Calculated properties

| Compound | Space group | Case | expt. | Functional | Remark | Result |
|---|---|---|---|---|---|---|
| β-indium monoselenide | P6₃/mmc | - | InSe (3-layer polytype, R3m): bulk modulus = 35 GPa (ultrasonic measurement) | PBE+D3(BJ) | - | K_0 27 GPa |
| Ru2Rh | C2/c | +2.4% uniaxial strain along [001], other dimensions held | - | r²SCAN | - | avg. NN distance r_NN 2.659 angstrom; shortest Ru–X distance (X in the first shell) 2.659 angstrom; maximum first-shell bond length around ruthenium 2.727 angstrom |
| W₃Ag | P2/m | - | - | GGA-PBE | - | lattice parameter a 2.701 angstrom; b 4.551 angstrom; c 5.448 angstrom; ρ_calc 16.64 g/cm³; avg. NN distance r_NN 2.701 angstrom; angle β between the conventional lattice vectors a and c 100.7 ° |
| ordered Hf₀.₅Zr₀.₅C | P4/mmm | - | - | r²SCAN | - | electronic density of states near the Fermi level (within about 0.2 eV) 0.123 states/eV per atom |
| Li₂CdSiS₄ | I-4 | - | - | r²SCAN | - | ΔH_f -1.15 eV/atom |
| LaAu₂Si₂ | I4/mmm | -1% (001) biaxial strain | - | MS2 | - | electronic density of states near the Fermi level (within about 0.2 eV) 0.255 states/eV per atom |
| Th₂N₂S | I4/mmm | - | - | SevenNet-0+D3(BJ) (machine-learned potential) | doubtful: the cell is unstable against strain in DFT | elastic tensor component C11 186.4 GPa; elastic tensor component C12 63.56 GPa; elastic tensor component C13 57.94 GPa; elastic tensor component C33 151.5 GPa; elastic tensor component C44 -1.31 GPa |
| monoclinic silver carbonate | - | +3.6% [100]/[010] shear strain | - | rSCAN | doubtful | hole effective mass (harmonic mean over directions) 1.151 mₑ |
| In4Al2P3Sb3 | Cm | - | - | GGA-PBEsol | - | lowest zone-center optical phonon frequency (negative if imaginary) 28.09 cm⁻¹ |
| Ge₇Si₅ | Cm | -3.6% (001) biaxial strain | - | PET-OMat-S (machine-learned potential) | - | mean atomic volume 21.1 Å³/atom |
| HfSnSe2Te2 | Pm | -1.2% biaxial strain in the (100) plane | - | rev-vdW-DF2 | - | mean atomic volume 28.8 Å³/atom |
| MgCdZn₂O₄ | Amm2 | +1.2% (001) biaxial strain | - | GGA-PBE | - | hole effective mass (harmonic mean over directions) 0.511 mₑ; E_strain 1.992 meV atom⁻¹; mean in-plane stress σ_∥ (positive = tensile) 2.006 GPa |